DFT results

[r²SCAN+rVV10] ScSiSe3 (space group R-3, no. 148): calculated lowest direct bandgap = 1.57 eV
[DFT-HSE06] cubic La2O3 (space group Ia-3): calculated lowest direct bandgap = 5.09 eV; vs expt.: La2O3 (C-form, Ia-3): optical gap = 5.6 eV (film, onset of strong absorption, UV absorption edge)
[r²SCAN+rVV10] Cs3SeS4 (space group P-1): calculated lowest direct bandgap = 1.58 eV
[DFT-HSE06] In4GeTe4 (space group I-43m, no. 217): calculated lowest direct bandgap = 1.54 eV
[DFT-HSE06] BeGaAlO4 (space group Imma, no. 74): calculated lowest direct bandgap = 6.80 eV
[DFT-HSE06] Li2Mg2W2O9 (space group P3c1, no. 158): calculated lowest direct bandgap = 5.08 eV
[DFT-r2SCAN] Be2Ti3O8 (space group Cmce, no. 64): calculated lowest direct bandgap = 2.39 eV
[DFT-HSE06] BeAl2SiN4 (space group Pc): calculated lowest direct bandgap = 6.51 eV
[DFT-HSE06] Na2WO4 (space group Fd-3m): calculated lowest direct bandgap = 6.76 eV, calculated band gap including spin-orbit coupling = 6.75 eV
[r²SCAN+rVV10] Na2MgGeTe4 (space group I-42m, no. 121): calculated lowest direct bandgap = 0.79 eV
[DFT-HSE06] La3Al5SiO14 (space group P3): calculated lowest direct bandgap = 5.84 eV
[DFT-r2SCAN] Be2Sn2AsP3 (space group C2): calculated lowest direct bandgap = 1.26 eV
[DFT-HSE06] Al3H4F5 (space group C2/c, no. 15): calculated lowest direct bandgap = 3.81 eV, density ρ = 2.38 g/cm3, decomposition energy ΔE_d (compound minus competing phases) = 44 meV atom⁻¹
[DFT-HSE06] chalcopyrite BeSiN2: calculated lowest direct bandgap = 4.87 eV
[DFT-HSE06] Tl2PbTiO4 (space group Pmn21, no. 31): calculated lowest direct bandgap = 3.38 eV, calculated band gap including spin-orbit coupling = 2.45 eV, density ρ = 7.25 g/cm3, decomposition energy ΔE_d (compound minus competing phases) = 81 meV atom⁻¹
[DFT-HSE06] GaAl5Se6 (space group C2/m, no. 12): calculated lowest direct bandgap = 1.98 eV, calculated band gap including spin-orbit coupling = 1.79 eV
[DFT-HSE06] ordered In0.5Al0.5Se (space group C2/c, no. 15): calculated lowest direct bandgap = 1.94 eV, calculated band gap including spin-orbit coupling = 1.85 eV
[DFT-HSE06] CsNaSe2 (space group Pmc21): calculated lowest direct bandgap = 2.13 eV, calculated band gap including spin-orbit coupling = 1.97 eV
[DFT-HSE06] Na2Ba3Sr3Ca2B6N12 (space group P-1, no. 2): calculated lowest direct bandgap = 3.28 eV, calculated band gap including spin-orbit coupling = 3.26 eV, density ρ = 3.96 g/cm3, decomposition energy ΔE_d (compound minus competing phases) = -2 meV atom⁻¹
[DFT-HSE06] Ca2PbO4 (space group Pbam): calculated lowest direct bandgap = 3.02 eV, calculated band gap including spin-orbit coupling = 2.76 eV; vs expt.: band gap = 2.94 eV (orthorhombic, powder)
[DFT-HSE06] LiSbSeS (space group Cc, no. 9): calculated lowest direct bandgap = 0.22 eV
[DFT-HSE06] Na3YBr6 (space group P21/c, no. 14): calculated lowest direct bandgap = 5.54 eV
[DFT-HSE06] ordered Ga0.5Al0.5As (space group P63mc, no. 186): calculated lowest direct bandgap = 1.61 eV, density ρ = 4.46 g/cm3, decomposition energy ΔE_d (compound minus competing phases) = 7 meV atom⁻¹
[DFT-HSE06] Nd2Ti3O9 (space group Cm) (remark: 4f levels left out): calculated lowest direct bandgap = 3.90 eV
[DFT-HSE06] CuMg3AlTe5 (space group P21, no. 4): calculated lowest direct bandgap = 2.73 eV
[DFT-HSE06] MgBeTe2 (space group Pmc21, no. 26): calculated lowest direct bandgap = 3.12 eV, calculated band gap including spin-orbit coupling = 2.85 eV
[DFT-HSE06] Sr5Si2N6 (space group C2/c, no. 15): calculated lowest direct bandgap = 2.63 eV, calculated band gap including spin-orbit coupling = 2.48 eV
[DFT-HSE06] RbBaZrNbO6 (space group P4/nmm): calculated lowest direct bandgap = 3.74 eV
[DFT-HSE06] ZnMnO2 (space group I41/amd): calculated lowest direct bandgap = 2.36 eV, density ρ = 6.12 g/cm3, decomposition energy ΔE_d (compound minus competing phases) = 90 meV atom⁻¹
[DFT-HSE06] B25C6N25 (space group Imm2): calculated lowest direct bandgap = 2.76 eV
[DFT-HSE06] MgWN2 (space group P-6m2): calculated lowest direct bandgap = 2.40 eV, calculated band gap including spin-orbit coupling = 1.44 eV
[DFT-HSE06] CaNbO3 (space group P-1, no. 2): calculated lowest direct bandgap = 1.89 eV, calculated band gap including spin-orbit coupling = 1.88 eV